| crystal | symmetry | system | method | result | measured |
|---|---|---|---|---|---|
| VZr<sub>2</sub>CN<sub>2</sub> | P3m1 | - | GGA-PBEsol | elastic constant C33 452.3 GPa; elastic constant C44 195.4 GPa; Drude plasma energy (mean over directions) 4.368 eV; Drude plasma energy (in the basal plane) 4.478 eV; Drude plasma energy (along c) 4.138 eV; resistivity times mean free path, ρλ (mean over directions) 12.61 10⁻¹⁶ Ω m² | - |
| Hf<sub>2</sub>ZrC<sub>2</sub>N | P-3m1 | - | GGA-PBEsol | elastic constant C33 488.4 GPa; elastic constant C44 200.4 GPa; Drude plasma energy (mean over directions) 5.283 eV; Drude plasma energy (in the basal plane) 5.757 eV; Drude plasma energy (along c) 4.175 eV; resistivity times mean free path, ρλ (mean over directions) 15.69 10⁻¹⁶ Ω m² | - |
| AlBP<sub>2</sub> | P-4m2 | - | GGA-PBEsol | elastic constant C33 238.1 GPa; elastic constant C44 87.70 GPa; Poisson's ratio (Hill average) 0.235; Vickers hardness (empirical estimate) 11.26 GPa; longitudinal speed of sound in a polycrystal 9.030 km/s; transverse speed of sound in a polycrystal 5.318 km/s | - |
| W<sub>2</sub>MoC<sub>3</sub> | P-6m2 | - | r²SCAN | elastic constant C33 955.5 GPa; elastic constant C44 297.5 GPa; Drude plasma energy (mean over directions) 3.493 eV; Drude plasma energy (in the basal plane) 3.615 eV; Drude plasma energy (along c) 3.238 eV; resistivity times mean free path, ρλ (mean over directions) 22.82 10⁻¹⁶ Ω m² | - |
| GaInN2 | R-3m | - | GGA-PBEsol | elastic constant C33 417.5 GPa; elastic constant C44 109.3 GPa; Poisson's ratio (Hill average) 0.294; longitudinal speed of sound in a polycrystal 6.398 km/s; transverse speed of sound in a polycrystal 3.458 km/s; elastic Debye temperature 517.9 K | - |
| InAlN<sub>2</sub> | P3m1 | (0001)-plane biaxial strain: -1.6% | GGA-PBEsol | elastic constant C33 365.5 GPa; elastic constant C44 58.54 GPa; energy relative to the unstrained cell 6.833 meV/atom; mean in-plane stress, positive in tension -5.364 GPa; Poisson's ratio (Hill average) 0.311; longitudinal speed of sound in a polycrystal 7.053 km/s | - |
| Ti<sub>2</sub>NbCN<sub>2</sub> | I4mm | - | GGA-PBEsol | elastic constant C33 595.4 GPa; elastic constant C44 159.9 GPa; Drude plasma energy (mean over directions) 6.900 eV; Drude plasma energy (in the basal plane) 7.899 eV; Drude plasma energy (along c) 4.248 eV; resistivity times mean free path, ρλ (mean over directions) 7.841 10⁻¹⁶ Ω m² | - |
| AlBNAs | R3m | - | PBE+rVV10L | elastic constant C33 341.6 GPa; elastic constant C44 70.69 GPa; Poisson's ratio (Hill average) 0.218; longitudinal speed of sound in a polycrystal 8.240 km/s; transverse speed of sound in a polycrystal 4.948 km/s; elastic Debye temperature 700.8 K | - |
| LiBGeSe<sub>4</sub> | I-4 | - | GGA-PBEsol | elastic constant C33 49.37 GPa; elastic constant C44 26.47 GPa; Poisson's ratio (Hill average) 0.288; longitudinal speed of sound in a polycrystal 3.653 km/s; transverse speed of sound in a polycrystal 1.992 km/s; elastic Debye temperature 235.6 K | - |
| ScYGaN<sub>3</sub> | P3m1 | lattice fixed to that of ScInGaN<sub>3</sub> | GGA-PBEsol | elastic constant C33 435.0 GPa; elastic constant C44 101.2 GPa; Poisson's ratio (Hill average) 0.298; longitudinal speed of sound in a polycrystal 7.930 km/s; transverse speed of sound in a polycrystal 4.255 km/s; elastic Debye temperature 634.8 K | - |
| TlGaSe<sub>2</sub> | I4/mcm | - | GGA-PBEsol | elastic constant C33 92.01 GPa; elastic constant C44 14.86 GPa; Poisson's ratio (Hill average) 0.287; longitudinal speed of sound in a polycrystal 2.779 km/s; transverse speed of sound in a polycrystal 1.518 km/s; elastic Debye temperature 171.7 K | - |
| AlBAs<sub>2</sub> | R3m | - | GGA-PBEsol | elastic constant C33 227.8 GPa; elastic constant C44 51.40 GPa; Poisson's ratio (Hill average) 0.229; Vickers hardness (empirical estimate) 9.038 GPa; longitudinal speed of sound in a polycrystal 6.303 km/s; transverse speed of sound in a polycrystal 3.736 km/s | - |
| NiAl<sub>2</sub> | P-3m1 | - | GGA-PBEsol | elastic constant C33 301.7 GPa; elastic constant C44 59.42 GPa; Poisson's ratio (Hill average) 0.308; longitudinal speed of sound in a polycrystal 6.459 km/s; transverse speed of sound in a polycrystal 3.401 km/s; elastic Debye temperature 475.3 K | - |
| rhombohedral perovskite KNbO<sub>3</sub> | - | - | LAK | elastic constant C33 209.6 GPa; elastic constant C44 29.24 GPa; Poisson's ratio (Hill average) 0.343; longitudinal speed of sound in a polycrystal 6.107 km/s; transverse speed of sound in a polycrystal 2.983 km/s; elastic Debye temperature 420.0 K | - |
| zircon (ZrSiO<sub>4</sub>) | - | at 10 GPa | GGA-PBEsol | elastic constant C33 517.1 GPa; elastic constant C44 111.4 GPa; Poisson's ratio (Hill average) 0.321; longitudinal speed of sound in a polycrystal 9.257 km/s; transverse speed of sound in a polycrystal 4.750 km/s; elastic Debye temperature 723.8 K | ZrSiO4 (I41/amd) at ambient pressure: Debye temperature 718 K (single crystal, from elastic constants, mean sound speed from measured single-crystal elastic constants); ZrSiO4 (zircon, I41/amd) at ambient pressure: C33 490 GPa (single crystal, nonmetamict), C44 113.5 GPa (293 K, resonant ultrasound spectroscopy), Poisson's ratio 0.25 (298 K), longitudinal speed of sound 8.935 km/s (single crystal, 298 K, Hill average from single-crystal elastic constants, ultrasonic pulse), transverse speed of sound 4.828 km/s (single crystal, 298 K, Hill average from single-crystal elastic constants, ultrasonic pulse) |
| Hf<sub>2</sub>TaC<sub>3</sub> | P-3m1 | - | DFT-LDA | elastic constant C33 555.8 GPa; elastic constant C44 243.8 GPa; Poisson's ratio (Hill average) 0.202; longitudinal speed of sound in a polycrystal 6.558 km/s; transverse speed of sound in a polycrystal 4.009 km/s; elastic Debye temperature 583.2 K | - |